Simulation summary

- Nb11Os [Immm]: PBEsol (remark: without LO-TO splitting) maximum zone-center phonon frequency (no LO-TO splitting) 242 cm⁻¹
- LiAlS2 [P63/mmc]: r2SCAN (remark: without LO-TO splitting) maximum zone-center phonon frequency (no LO-TO splitting) 670 cm⁻¹
- Nb2AuC [R-3m], +1% biaxial strain in the (10-10) plane: HSE06 (remark: without LO-TO splitting) maximum zone-center phonon frequency (no LO-TO splitting) 670 cm⁻¹
- BiGa2Al3As6 [P3m1]: LDA (remark: without LO-TO splitting) maximum zone-center phonon frequency (no LO-TO splitting) 361 cm⁻¹
- NbPt3 [Pm-3m], -0.5% biaxial strain in the (001) plane: HSE06 (remark: without LO-TO splitting) maximum zone-center phonon frequency (no LO-TO splitting) 169 cm⁻¹
- LiMgPtAs [F-43m], on the lattice of LiMgPtSb: PET-MAD-S 1.6 (machine-learned potential) (remark: without LO-TO splitting) maximum zone-center phonon frequency (no LO-TO splitting) 297 cm⁻¹
- GaBr2I [P-1], at 2 GPa: rVV10 (remark: without LO-TO splitting) maximum zone-center phonon frequency (no LO-TO splitting) 295 cm⁻¹
- AgCuAl4 [P4/mmm]: PBEsol (remark: without LO-TO splitting) maximum zone-center phonon frequency (no LO-TO splitting) 316 cm⁻¹
- ordered IrBiTe0.25Se0.75 [R3]: PET-OMAD-S (machine-learned potential) (remark: without LO-TO splitting) maximum zone-center phonon frequency (no LO-TO splitting) 214 cm⁻¹
- ordered In0.5Al0.5S [P-1]: PBEsol (remark: without LO-TO splitting) maximum zone-center phonon frequency (no LO-TO splitting) 494 cm⁻¹
- Rb2CdF2Cl2 [I4/mmm], at 4.5 GPa: r2SCAN (remark: without LO-TO splitting) maximum zone-center phonon frequency (no LO-TO splitting) 403 cm⁻¹
- LiSrP [P4/nmm]: PET-MAD-S 1.6 (machine-learned potential) (remark: without LO-TO splitting) maximum zone-center phonon frequency (no LO-TO splitting) 395 cm⁻¹
- GaAlNSb [P-4m2]: PET-OMat-S (machine-learned potential) (remark: without LO-TO splitting) maximum zone-center phonon frequency (no LO-TO splitting) 756 cm⁻¹
- KIF [I4/mmm]: HSE06 (remark: without LO-TO splitting) maximum zone-center phonon frequency (no LO-TO splitting) 275 cm⁻¹
- VPd2 [Immm], -1.6% uniaxial strain along [001]: MEAM (force field) (remark: without LO-TO splitting) maximum zone-center phonon frequency (no LO-TO splitting) 259 cm⁻¹
- macedonite (PbTiO3), +2% uniaxial strain along [100]: r2SCAN (remark: without LO-TO splitting) maximum zone-center phonon frequency (no LO-TO splitting) 722 cm⁻¹ [experiment: unstrained PbTiO3 (tetragonal perovskite, P4mm): highest zone-centre phonon = 626.8 cm⁻¹ (ceramic, 300 K, unpolarised Raman)]
- CsAgPo [P4/nmm]: r2SCAN (remark: without LO-TO splitting) maximum zone-center phonon frequency (no LO-TO splitting) 86 cm⁻¹
- CaCu5-type SrPt5, -2.4% biaxial strain in the (10-10) plane: CHGNet 0.3.0 (machine-learned potential) (remark: without LO-TO splitting) maximum zone-center phonon frequency (no LO-TO splitting) 184 cm⁻¹
- Mn2FeSn [F-43m]: PET-OMat-S (machine-learned potential) (remark: without LO-TO splitting) maximum zone-center phonon frequency (no LO-TO splitting) 251 cm⁻¹
- Au2AgGa2 [P-3m1]: HSE06 (remark: doubtful: it relaxed to a cell whose proportions differ from the given one's by over 8%; without LO-TO splitting) maximum zone-center phonon frequency (no LO-TO splitting) 222 cm⁻¹
- SnGeSi [P3m1], +2% biaxial strain in the (0001) plane: r2SCAN (remark: without LO-TO splitting) maximum zone-center phonon frequency (no LO-TO splitting) 449 cm⁻¹
- BaMn2Sn2 [I4/mmm], +0.75% shear strain between [100] and [001]: MACE-MPA-0 (machine-learned potential) (remark: without LO-TO splitting) maximum zone-center phonon frequency (no LO-TO splitting) 167 cm⁻¹
- Heusler TiFe2Sn: HSE06 (remark: without LO-TO splitting) maximum zone-center phonon frequency (no LO-TO splitting) 294 cm⁻¹
- NaLiCdO2 [P3m1], +3% biaxial strain in the (11-20) plane: PBEsol (remark: without LO-TO splitting) maximum zone-center phonon frequency (no LO-TO splitting) 482 cm⁻¹